Simulation summary

an optimally tuned hybrid with spin-orbit coupling run on omeiite (OsAs2) [Pnnm], on the r2SCAN structure finished: calculated band gap = 0.90 eV [experiment: optical gap = 0.9 eV (300 K, direct)]
AM05 run on spinel MnFe2O4 [Fd-3m] finished: calculated band gap = 0.00 eV [experiment: MnFe2O4 (Fd-3m): optical gap = 1.5 eV (nanostructure, 6 nm, diffuse reflectance)]
r2SCANh run on Ba4B11O20F [No. 36] finished: calculated band gap = 6.46 eV
vdW-DF-cx run on ZnNa2Ge2S6 [No. 9] finished: calculated band gap = 2.24 eV [experiment: band gap = 3.25 eV]
HSEsol run on MoI2 [Cmce] finished: calculated band gap = 2.65 eV
G0W0 from r2SCAN run on cotunnite-type PbBr2 [No. 62], on the r2SCAN+rVV10 structure finished: calculated band gap = 4.66 eV [experiment: band gap = 4.1 eV (8 K, two-photon excitation spectroscopy)]
rev-vdW-DF2 run on Ag5CsTe3 [No. 136] finished: calculated band gap = 0.00 eV
r2SCAN0 run on 1T-VSe2 finished: calculated band gap = 0.00 eV
B3LYP run on FeLiPO4 [No. 62], on the r2SCAN+U structure finished: calculated band gap = 4.06 eV
r2SCAN0 run on CuSr2O2Br2 [No. 139] finished: calculated band gap = 4.27 eV
PBE0 run on perovskite MnTbO3 (remark: 4f levels left out) finished: calculated band gap = 3.71 eV [experiment: smallest direct gap = 1.7 eV (single crystal, 295 K, ellipsometry)]
PBE+D3 run on Cu4KAsS4 [No. 4] finished: calculated band gap = 1.11 eV
r2SCANh run on Ta2Mn3O8 [No. 88], on the r2SCAN+U structure finished: calculated band gap = 3.43 eV
HSEsol run on CuLaOSe [No. 129] finished: calculated band gap = 2.65 eV [experiment: band gap = 2.8 eV (ZrCuSiAs type)]
LAK run on rock-salt RbCl, on the r2SCAN+rVV10 structure finished: calculated band gap = 5.48 eV [experiment: band gap = 8.2 eV (NaCl type)]
DD-r2SCANH with spin-orbit coupling run on Cu3PS4 [Pmn21], on the r2SCAN structure finished: calculated band gap = 2.17 eV
r2SCAN0 run on Tb2Ba3P4S16 [No. 60], on the r2SCAN structure (remark: 4f levels left out) finished: calculated band gap = 4.32 eV
GLLB-SC run on marcasite FeTe2, on the r2SCAN structure finished: calculated band gap = 0.30 eV [experiment: band gap = 0.92 eV (thermal gap)]
revPBE+D3 run on tremolite (Ca2Mg5Si8O24H2) finished: calculated band gap = 5.17 eV
HSE06 run on zircon (ZrSiO4) finished: calculated band gap = 6.48 eV [experiment: band gap = 7.1 eV (estimate from synchrotron-excited luminescence spectra)]
r2SCAN0 run on AuRbCl4 [No. 15], on the r2SCAN+rVV10 structure finished: calculated band gap = 4.07 eV [experiment: optical gap = 2.37 eV (layered ABX4 type, monoclinic, powder absorption spectroscopy)]
HISS run on beta-Ga2O3 [C2/m], on the r2SCAN structure finished: calculated band gap = 5.34 eV [experiment: band gap = 4.7 eV (β, approximate)]
r2SCANh run on jeppeite (K2Ti6O13) [C2/m] finished: calculated band gap = 4.21 eV [experiment: band gap = 3.5 eV (powder)]
rVV10 run on LiH3Se2O6 [No. 7] finished: calculated band gap = 4.01 eV [experiment: optical gap = 4.9 eV (single crystal, 298 K, approximate value, optical absorption edge)]
evGW0 run on HgCl [No. 139], on the r2SCAN+rVV10 structure finished: calculated band gap = 4.19 eV [experiment: band gap = 3.5 eV]
DD-r2SCANH with spin-orbit coupling run on PbVO2(SeO3)F [Pbca], on the r2SCAN structure finished: calculated band gap = 4.88 eV [experiment: PbVO2(SeO3)F (orthorhombic): band gap = 2.69 eV]
PBEsol-1/2 run on SnCdNa2S4 [No. 5], on the r2SCAN+rVV10 structure finished: calculated band gap = 3.05 eV
PBE0 run on Sr4V2O4(Se2O5)(SeO3)4 [Fdd2], on the r2SCAN structure finished: calculated band gap = 4.92 eV [experiment: band gap = 2.66 eV (powder, UV-vis diffuse reflectance)]
HSE06 run on permingeatite (Cu3SbSe4), on the r2SCAN structure finished: calculated band gap = 0.00 eV [experiment: band gap = 0.31 eV (298 K)]
r2SCAN+D3 run on LiGaS2 [Pna21] finished: calculated band gap = 3.74 eV [experiment: band gap = 3.93 eV (300 K, optical absorption)]
vdW-DF3-opt2 run on rock-salt ZrC finished: calculated band gap = 0.00 eV
HISS run on CsGeB3O7 [Pna21], on the r2SCAN structure finished: calculated band gap = 7.76 eV [experiment: band gap = 5.76 eV]